1. Ca2SrZr2O7 [I4/mmm]: PBEsol (remark: without LO-TO splitting) highest phonon wavenumber at q = 0 (without LO–TO splitting) 743 cm⁻¹
2. W₃MoS₅Se₃ [P3m1], +0.8% strain applied along the [112̄0] axis: HSE06+D3(BJ) (remark: without LO-TO splitting) highest phonon wavenumber at q = 0 (without LO–TO splitting) 495 cm⁻¹
3. Heusler Co₂FeSn [Fm3̄m]: HSE06 (remark: without LO-TO splitting) highest phonon wavenumber at q = 0 (without LO–TO splitting) 227 cm⁻¹
4. 2H-WSe2 [P63/mmc], -1% uniaxial strain along [0001]: r²SCAN+D3(BJ) (remark: without LO-TO splitting) highest phonon wavenumber at q = 0 (without LO–TO splitting) 312 cm⁻¹; vs expt.: unstrained WSe2 (P63/mmc): highest zone-centre phonon 310 cm⁻¹ (resonant Raman scattering)
5. CN [Pnnm], -4.5% (010) biaxial strain: HSE06 (remark: without LO-TO splitting) highest phonon wavenumber at q = 0 (without LO–TO splitting) 1547 cm⁻¹; vs expt.: unstrained CN (Pbca): highest zone-centre phonon 2340 cm⁻¹ (20 K, Raman spectroscopy)
6. SrIr₃B₂ [P6/mmm]: SG4 (remark: without LO-TO splitting) highest phonon wavenumber at q = 0 (without LO–TO splitting) 656 cm⁻¹
7. L12-ordered Ni₃Co, +2.4% biaxial (001) strain at constant perpendicular cell length: MEAM (force field) (remark: without LO-TO splitting) highest phonon wavenumber at q = 0 (without LO–TO splitting) 291 cm⁻¹
8. GePTe₃ [R3̄]: rVV10 (remark: without LO-TO splitting) highest phonon wavenumber at q = 0 (without LO–TO splitting) 266 cm⁻¹
9. CsCuS [Cmcm], +2.4% strain applied along the [010] axis: r²SCAN (remark: without LO-TO splitting) highest phonon wavenumber at q = 0 (without LO–TO splitting) 418 cm⁻¹
10. BaMgSiSn₂ [I4̄m2], keeping the BaMgGaSn₂ lattice: r²SCAN (remark: without LO-TO splitting) highest phonon wavenumber at q = 0 (without LO–TO splitting) 233 cm⁻¹
11. In₂AlAs₂Bi [Imm2]: r²SCAN (remark: without LO-TO splitting) highest phonon wavenumber at q = 0 (without LO–TO splitting) 320 cm⁻¹
12. SnGe₅ [P3m1], external pressure of 4.5 GPa: SevenNet-l3i5 (machine-learned potential) (remark: without LO-TO splitting) highest phonon wavenumber at q = 0 (without LO–TO splitting) 259 cm⁻¹